Ga1 I4 Na1 Rb2 (space group #10), under 1 GPa pressure by DFT-r2SCAN => d$_{max}$ from I to its first coordination shell 3.600 angstrom, relative change in volume ΔV/V$_{0}$ -6.011 %
BaRh2GeAs (space group I4mm), +3% biaxial strain in the (001) plane by DFT-PBEsol => density of states within about 0.2 eV of the Fermi energy 0.628 states/eV per atom, energy relative to the unstrained structure 17.30 meV/atom, direction-averaged in-plane stress σ$_{ip}$ (positive for tension) 3.910 GPa
Cu1 In1 Te2 (space group #160) by DFT-r2SCAN => mean atomic volume 30 Å³ per atom; vs experiment: Cu1 In1 Te2 (I-42d): volume = 29.33 Å³/atom (diffraction)
BeZn3STe3 (space group R3m) by PET-MAD-S 1.6 (machine-learned potential) => G$_{VRH}$ 30.55 GPa, Young's modulus E in the Hill approximation 77.43 GPa, C11 102.8 GPa, C12 35.62 GPa, C13 28.29 GPa, C33 109.3 GPa
Ge1 O2 (space group #87) by DFT-HSE06 => E$_{form}$ -1.6 eV/atom; vs experiment: Ge1 O2 (amorphous): formation enthalpy = -128.4 kcal/mol (298 K)
Au2 La1 Si1 Zn1 (space group #119) by PET-OMat-S (machine-learned potential) => E$_{form}$ -0.6 eV/atom
In3YSb2Te6 (space group Cm) by DFT-HSE06 => hole eff. mass (directional harmonic avg.) 0.700 m₀, enthalpy of mixing ΔH$_{mix}$ from the R3m end members InYTe$_{2}$ and InSbTe$_{2}$ 1.894 meV/atom
MgIn2GeN4 (space group I-42m), on the lattice of MgIn2SnN4 by DFT-PBEsol (remark: without LO-TO splitting) => maximum zone-center phonon frequency (no LO-TO splitting) 608 cm^-1
wurtzite ZnTe (space group #186), +0.75% biaxial strain parallel to (10$\bar{1}$0) by DFT-r2SCAN (remark: without LO-TO splitting) => maximum zone-center phonon frequency (no LO-TO splitting) 176 cm^-1; vs experiment: unstrained ZnTe (zinc blende, F-43m): highest zone-centre phonon = 177 cm⁻¹ (single crystal, 300 K, off-resonance Raman)
Cu1 O2 Y2 (space group #139) by DFT-r2SCAN => D$_{calc}$ 5.144 g cm⁻³, average nearest-neighbor distance 2.439 angstrom, a 3.868 angstrom, c lattice constant 11.80 angstrom, Cu-site bond length averaged over the 22 nearest neighbours 3.555 angstrom
OsAgO4 (space group I-4) by DFT-PBEsol => total magnetic moment per atom 0.1 μB/atom
Pt1 Ru1 (space group #166) by DFT-r2SCAN => theoretical VBM–CBM gap 0.0 eV
CuAu-ordered CuInS2 (space group P-4m2), +3% biaxial strain in the (100) plane, other dimensions held by MACE-MPA-0 (machine-learned potential) (remark: without LO-TO splitting) => maximum zone-center phonon frequency (no LO-TO splitting) 262 cm^-1; vs experiment: unstrained CuInS2 (I-42d): highest zone-centre phonon = 328 cm⁻¹ (infrared spectroscopy)
Ga5PAs4 (space group I-4m2), -1.6% biaxial strain in the (001) plane by DFT-PBEsol (remark: without LO-TO splitting) => maximum zone-center phonon frequency (no LO-TO splitting) 359 cm^-1
Co2 Nb1 Si2 (space group #139), ε$_{biax}$ = +2.4% in the (100) plane, all other strains zero by mBEEF => density of states within about 0.2 eV of the Fermi energy 0.450 states/eV per atom, energy relative to the unstrained structure 21.31 meV/atom, direction-averaged in-plane stress σ$_{ip}$ (positive for tension) 11.46 GPa
trigonal Se by r2SCAN+D3(BJ) => min. optical phonon freq. at Γ (imag. as negative) 107.1 cm^-1, directionally averaged lattice thermal conductivity κ$_{L}$ at room temperature 2.108 W/(m·K), κ$_{L}$ perpendicular to c at room temperature 0.850 W/(m·K), κ$_{L}$ along the c axis at room temperature 4.625 W/(m·K), Tr(κ$_{L}$)/3 at room temperature with zero isotopic mass variance 2.147 W/(m·K); vs experiment: thermal conductivity = 2.04 W/(m K) (hexagonal, 298 K), thermal conductivity = 1.31 W/(m K) (gray (trigonal), in the basal plane, 298 K), thermal conductivity = 4.52 W/(m K) (gray, along c, 300 K)